With GGA-PBE, we obtain for CdCuSb (space group F-43m) a heat of formation of -0.01 eV/atom.
With PET-OMat-S+D3(BJ) (machine-learned potential), we obtain for WSSe (space group P-3m1) (P-3m1 order with 14% unlike pairs) a heat of formation of -0.75 eV/atom.
Calculations on Cu2GaAl3 (space group Pmmm) with PET-OMat-S (machine-learned potential) yield a heat of formation of -0.02 eV/atom.
Calculations on ordered Mg₀.₅Cd₀.₅Te₀.₂₅Se₀.₇₅ (space group R3m, no. 160) with GGA-PBEsol yield a heat of formation of -0.79 eV/atom.
With GGA-PBE, we obtain for Ge₃C (space group P4̄m2, no. 115) a heat of formation of 0.53 eV/atom.
When CoGa3 (P42/mnm) is measured, the formation enthalpy is -117.6 kJ/mol (powder, 298 K, direct synthesis calorimetry). With MS2, we obtain for CoGa3 (space group P42/mnm) (remark: doubtful: it includes the strain energy of another functional's geometry) a heat of formation of -0.29 eV/atom.
Calculations on ordered PbSe₀.₂₅Te₀.₇₅ (space group C2/m, no. 12) with DFT-LDA yield a heat of formation of -0.44 eV/atom.
With r2SCAN+rVV10, we obtain for LaAsO₃ (space group P2₁/m, no. 11) (remark: doubtful: it includes the strain energy of another functional's geometry) a heat of formation of -2.76 eV/atom.
With r2SCAN meta-GGA, we obtain for Cs2TeI6 (space group Fm-3m) a heat of formation of -1.11 eV/atom.
Calculations on HfNb2N3 (space group P-3m1) with GGA-PBEsol yield a heat of formation of -1.46 eV/atom.
With r2SCAN+rVV10, we obtain for CrMo₃O₁₂ (space group Pm, no. 6) a heat of formation of -1.94 eV/atom.
Calculations on Rb4NCl (space group C2/m) with DFT-LDA (remark: doubtful: it relaxed to a cell whose proportions differ from the given one's by over 8%) yield a heat of formation of -0.45 eV/atom.
Calculations on ordered WSnS₃.₅Se₀.₅ (space group Pm, no. 6) with LAK (remark: doubtful: it includes the strain energy of another functional's geometry) yield a heat of formation of -0.29 eV/atom.
With LDA+SOC, we obtain for WReSe₃Te (space group P3m1, no. 156) (remark: doubtful: it includes the strain energy of another functional's geometry) a heat of formation of -0.25 eV/atom.
With GGA-PBE, we obtain for Cs2Mg5V2Sn (space group I4/mmm) a heat of formation of 0.48 eV/atom.
With r2SCAN meta-GGA, we obtain for TiGe₂S₂O₄ (space group P1, no. 1) a heat of formation of -1.67 eV/atom.
With MACE-MPA-0 (machine-learned potential), we obtain for Sr₂TiNbO₆ (space group P4/mmm, no. 123) a heat of formation of -3.11 eV/atom.
With GGA-PBEsol, we obtain for In5As4Sb (space group Cm) a heat of formation of -0.17 eV/atom.
With GGA-PBE, we obtain for BiSbSe₃ (space group C2/m, no. 12) (remark: doubtful: it includes the strain energy of another functional's geometry) a heat of formation of -0.31 eV/atom.
Calculations on Co₂SiO₅ (space group Cmc2₁, no. 36) with PBE+U yield a heat of formation of -1.89 eV/atom.
Calculations on BaCr₂Nb₂O₉ (space group Cmc2₁, no. 36) with PBE+U yield a heat of formation of -2.76 eV/atom.
Calculations on AlB₅N₄As₂ (space group P3m1, no. 156) with r2SCAN+rVV10 yield a heat of formation of 0.06 eV/atom.
With PET-OMAD-S (machine-learned potential), we obtain for NbWV₂Ge₈ (space group Pmmm, no. 47) a heat of formation of -0.20 eV/atom.
Calculations on MgRuO₃ (space group R3̄, no. 148) with GGA-PBE yield a heat of formation of -1.62 eV/atom.
In experiments on Ni3TeO6 (R3), the formation enthalpy is -1265 kJ/mol (powder, 298 K, transpiration vapour pressure). With GGA-PBE, we obtain for Ni3TeO6 (space group R3) (spins ferromagnetic) (remark: doubtful: it includes the strain energy of another functional's geometry) a heat of formation of -0.71 eV/atom.
Calculations on TaTi2C2Si (space group P-6m2) with AM05 yield a heat of formation of -0.82 eV/atom.
Calculations on ordered Ge₀.₅Si₀.₅C (space group P3m1, no. 156) (P3m1 order with 12% unlike pairs) with PET-MAD-S 1.6 (machine-learned potential) yield a heat of formation of 0.02 eV/atom.
Calculations on TbRh₄Co (space group Cmcm, no. 63) with GGA-PBE yield a heat of formation of -0.19 eV/atom.
Calculations on ordered Hg₀.₂₅Zn₀.₇₅O (space group P3m1, no. 156) with GGA-PBE yield a heat of formation of -1.06 eV/atom.
With revPBE, we obtain for P-Ti₃AlC a heat of formation of -0.64 eV/atom.
With GGA-PBE, we obtain for In₂AlPAs₂ (space group Cm, no. 8) a heat of formation of -0.33 eV/atom.
Measurements on LiNbO3 (rhombohedral, R3c) find a formation enthalpy of -1342 kJ/mol, or -2.782 eV/atom (powder, 298 K, oxide melt solution calorimetry with thermochemical cycle). With GGA-PBE, we obtain for ilmenite-type LiNbO₃ (remark: doubtful: it includes the strain energy of another functional's geometry) a heat of formation of -2.57 eV/atom.